Calculations on Ru2CoPtNi2Al6 [I4mm] with SevenNet-0 (machine-learned potential) yield a formation energy of -0.77 eV/atom.
With HSE06, we obtain for Nb₂MoCo [P4/mmm] a formation energy of -0.19 eV/atom.
Calculations on ZrAu₂Zn [P4/mmm] with MACE-MPA-0 (machine-learned potential) yield a formation energy of -0.42 eV/atom.
Calculations on NiB [I4₁/amd] with r2SCAN yield a formation energy of -0.23 eV/atom. In the lab, NiB (Cmcm) shows a formation enthalpy of -46 kJ/mol, or -0.2384 eV/atom (quoted from thermochemical reference data).
With TM, we obtain for MgScAuPt [P4mm] a formation energy of -0.79 eV/atom.
With HSE06, we obtain for TiNbMg [Imm2] (remark: doubtful: it includes the strain energy of another functional's geometry) a formation energy of 0.20 eV/atom.
Calculations on BaSr₃Mg₂As₄ [Cm] with LDA yield a formation energy of -1.18 eV/atom.
With r²SCAN+rVV10, we obtain for SnHf₂S₂Se₄ [C2] a formation energy of -1.21 eV/atom.
Calculations on Na₂Pd₃Se₄ [Fmmm] with WC (remark: doubtful: it includes the strain energy of another functional's geometry) yield a formation energy of -0.56 eV/atom.
Calculations on Sc₆SbAs₃Se₂ [C2] with r2SCAN yield a formation energy of -1.64 eV/atom.
Calculations on CdZn₃S₂Se₂ [Amm2] with r2SCAN yield a formation energy of -0.86 eV/atom.
Calculations on Ti₂Sn₂Te₃SSe₄ [P1] with PBEsol yield a formation energy of -0.41 eV/atom.